GGA-PBEsol run on Zr2TiPtSi4 [Pm, no. 6] (remark: doubtful: the average over energy may be far from the value at the Fermi level itself, and can even change the other way) finished: mean density of states in a window of roughly ±0.2 eV centred on E_F = 0.428 states/eV per atom
HSE06 hybrid DFT run on CoPt [P4/nmm, no. 129], constrained to the RuPt lattice (remark: doubtful: the cell isn't fully relaxed) finished: mean density of states in a window of roughly ±0.2 eV centred on E_F = 0.341 states/eV per atom, electron spin polarization in an energy window around E_F = -17.64 %, maximum atom-resolved spin moment = 2.328 μ_B [experimental value: CoPt (P4/mmm): ordered moment 1.7 μB (for Co, on a powder)]
HSE06 hybrid DFT run on Sc3S2 [R-3m, no. 166], shear strain of +4.5% between the [11-20] and [0001] directions finished: mean density of states in a window of roughly ±0.2 eV centred on E_F = 0.585 states/eV per atom, E_strained − E_unstrained = 7.402 meV per atom, shear stress = 2.687 GPa
r2SCAN+rVV10 run on NiCoO2 [R-3m, no. 166], constrained to the PtCoO2 lattice finished: mean density of states in a window of roughly ±0.2 eV centred on E_F = 0.592 states/eV per atom, average electron speed at the Fermi level = 1.712 10⁵ m/s, electron spin polarization in an energy window around E_F = -58.67 %, maximum atom-resolved spin moment = 1.059 μ_B
DFT-LDA run on YRu2P2 [I4/mmm, no. 139] finished: mean density of states in a window of roughly ±0.2 eV centred on E_F = 0.389 states/eV per atom
r2SCAN meta-GGA run on ZrV2C [Cmcm, no. 63] finished: mean density of states in a window of roughly ±0.2 eV centred on E_F = 0.689 states/eV per atom
vdW-DF2 run on HfVSe4 [P2/m, no. 10] finished: mean density of states in a window of roughly ±0.2 eV centred on E_F = 0.528 states/eV per atom, electron spin polarization in an energy window around E_F = 74.77 %, Voigt–Reuss–Hill shear modulus = 15.77 GPa, Hill-averaged Young's modulus = 40.16 GPa, maximum atom-resolved spin moment = 1.326 μ_B, Hill-averaged Poisson ratio = 0.273
rev-vdW-DF2 run on Ca3In2Ge [Cmmm] (remark: doubtful) finished: mean density of states in a window of roughly ±0.2 eV centred on E_F = 0.304 states/eV per atom
GGA-PBEsol run on In4NP2Bi [P3m1] (remark: doubtful) finished: mean density of states in a window of roughly ±0.2 eV centred on E_F = 0.204 states/eV per atom
GGA-PBEsol run on Ti2MoPd3Ge3 [Amm2, no. 38] finished: mean density of states in a window of roughly ±0.2 eV centred on E_F = 0.757 states/eV per atom, Voigt–Reuss–Hill shear modulus = 77.38 GPa, Hill-averaged Young's modulus = 203.4 GPa, Hill-averaged Poisson ratio = 0.314, polycrystalline longitudinal sound velocity = 5.669 km/s, polycrystalline transverse sound velocity = 2.949 km/s
PBEsol+SOC run on ZrIrCoAl [F-43m], -1.2% biaxial strain in the (001) plane finished: mean density of states in a window of roughly ±0.2 eV centred on E_F = 0.406 states/eV per atom, maximum atom-resolved spin moment = 0.936 μ_B, maximum absolute m_orb over all atomic sites = 0.014 μ_B
HSE06 hybrid DFT run on La2Rh3Ge [R-3m, no. 166], (0001) plane strained biaxially by -4.5%, remaining dimensions unchanged finished: mean density of states in a window of roughly ±0.2 eV centred on E_F = 0.405 states/eV per atom, E_strained − E_unstrained = 72.38 meV per atom, mean in-plane stress σ_∥ (positive = tensile) = -15.45 GPa
HSE06 hybrid DFT run on L10 NiFe [P4/mmm], +3% uniaxial strain along [100], other dimensions held finished: mean density of states in a window of roughly ±0.2 eV centred on E_F = 0.276 states/eV per atom, electron spin polarization in an energy window around E_F = -20.34 %, maximum atom-resolved spin moment = 3.443 μ_B, stress along the uniaxial loading direction (positive for tension) = 8.458 GPa [experimental value: unstrained NiFe (alloy, Fm-3m): ordered moment 2.6 μB (for Fe, neutron diffuse scattering)]
GGA-PBEsol run on L12 zirconium trialuminide [Pm-3m, no. 221], pressure: 12 GPa finished: mean density of states in a window of roughly ±0.2 eV centred on E_F = 0.421 states/eV per atom, average electron speed at the Fermi level = 7.451 10⁵ m/s
r2SCAN meta-GGA run on WSnPtS6 [Cm] (remark: doubtful) finished: mean density of states in a window of roughly ±0.2 eV centred on E_F = 0.293 states/eV per atom
rVV10 run on Cu2MoBr6 [R-3, no. 148] finished: mean density of states in a window of roughly ±0.2 eV centred on E_F = 0.531 states/eV per atom, electron spin polarization in an energy window around E_F = 97.86 %, Voigt–Reuss–Hill shear modulus = 8.11 GPa, Hill-averaged Young's modulus = 21.80 GPa, single-crystal elastic constant C11 = 44.82 GPa, single-crystal elastic constant C12 = 26.51 GPa